DFT results

orthorhombic tridymite (silicon dioxide) (space group C2221, orthorhombic) by PBE -> volume 16 Å³ per atom [observed: volume 15.08 Å³/atom (diffraction)]
SnGe5 (space group C2/m) by PBE -> volume 26 Å³ per atom
YAl4GaN6 (space group C2, monoclinic) by PBE -> volume 10 Å³ per atom
Sn2PbSi (space group P21/m, monoclinic) by PET-MAD-S 1.6 (machine-learned potential) -> volume 33 Å³ per atom
3C-SiC (space group F-43m) by PBEsol -> volume 10 Å³ per atom [observed: volume 10.35 Å³/atom (diffraction)]
Zn3Sb2P4 (space group P-43m) by RPBE -> volume 25 Å³ per atom
Cu2AlGaS4 (space group I-4, tetragonal) by PBEsol -> volume 18 Å³ per atom
gallium(II) sulfide (space group P-6m2, hexagonal) by SevenNet-0+D3(BJ) (machine-learned potential) -> volume 21 Å³ per atom [observed: GaS (P63/mmc): volume 21.57 Å³/atom (diffraction)]
Sr3CaAl6O13 (space group R3m) by SevenNet-l3i5 (machine-learned potential) -> volume 16 Å³ per atom
AlGaNP (space group Pmn21, orthorhombic) by LDA -> volume 15 Å³ per atom
In4PAs3 (space group Amm2, orthorhombic) by LDA -> volume 27 Å³ per atom
GeSc2Te4 (space group I-4m2, tetragonal) by MACE-MPA-0 (machine-learned potential) -> volume 30 Å³ per atom